{"compound": "CdGeN2", "space_group": "R3m", "method": "DFT-PBEsol", "remark": "without LO-TO splitting", "highest optical phonon frequency at Γ [cm^-1]": 814}
{"compound": "CdIrSi3", "space_group": "I4mm", "method": "PET-MAD-S 1.6 (machine-learned potential)", "remark": "without LO-TO splitting", "highest optical phonon frequency at Γ [cm^-1]": 449}
{"compound": "ScYAlN3", "space_group": "P3m1", "method": "DFT (LDA)", "remark": "without LO-TO splitting", "highest optical phonon frequency at Γ [cm^-1]": 675}
{"compound": "hexagonal MgB2", "method": "DFT (LDA)", "remark": "without LO-TO splitting", "highest optical phonon frequency at Γ [cm^-1]": 708}
{"compound": "epsilon-TiH2", "space_group": "I4/mmm", "system": "+3.38% [001]/[110] shear strain", "method": "RPBE", "remark": "without LO-TO splitting", "highest optical phonon frequency at Γ [cm^-1]": 1332}
{"compound": "rock-salt TiN", "method": "MEAM (force field)", "remark": "without LO-TO splitting", "highest optical phonon frequency at Γ [cm^-1]": 545}
{"compound": "cubic InP", "space_group": "F-43m", "system": "-1.5% (001) biaxial strain", "method": "DFT-PBEsol", "remark": "without LO-TO splitting", "highest optical phonon frequency at Γ [cm^-1]": 304, "experimental value": "unstrained InP (zinc blende (B3), F-43m): highest zone-centre phonon 306.9 cm⁻¹ (confocal micro-Raman)"}
{"compound": "Ga2AlAs2Sb", "space_group": "I-4m2", "method": "MACE-MPA-0 (machine-learned potential)", "remark": "without LO-TO splitting", "highest optical phonon frequency at Γ [cm^-1]": 327}
{"compound": "ZnOsO4", "space_group": "P2/c", "method": "DFT-PBEsol", "remark": "without LO-TO splitting", "highest optical phonon frequency at Γ [cm^-1]": 802}
{"compound": "ZrNbSi", "space_group": "P3m1", "method": "DFT (r2SCAN)", "remark": "without LO-TO splitting", "highest optical phonon frequency at Γ [cm^-1]": 402}
{"compound": "alpha-Ti", "space_group": "P63/mmc", "system": "at 10 GPa", "method": "GFN1-xTB (tight binding)", "remark": "without LO-TO splitting", "highest optical phonon frequency at Γ [cm^-1]": 328}
{"compound": "Cu2InScO4", "space_group": "R-3m", "method": "PET-OMat-S+D3(BJ) (machine-learned potential)", "remark": "without LO-TO splitting", "highest optical phonon frequency at Γ [cm^-1]": 725}
{"compound": "PtCuAl2", "space_group": "P4/mmm", "method": "PET-OMat-S (machine-learned potential)", "remark": "without LO-TO splitting", "highest optical phonon frequency at Γ [cm^-1]": 304}
{"compound": "B1 TiC", "method": "DFT-PBEsol", "remark": "without LO-TO splitting", "highest optical phonon frequency at Γ [cm^-1]": 540}
{"compound": "KLaO2", "space_group": "R-3m", "method": "PET-OMAD-S (machine-learned potential)", "remark": "without LO-TO splitting", "highest optical phonon frequency at Γ [cm^-1]": 400}
{"compound": "MoTiN2", "space_group": "P-6m2", "method": "MACE-MPA-0 (machine-learned potential)", "remark": "without LO-TO splitting", "highest optical phonon frequency at Γ [cm^-1]": 470}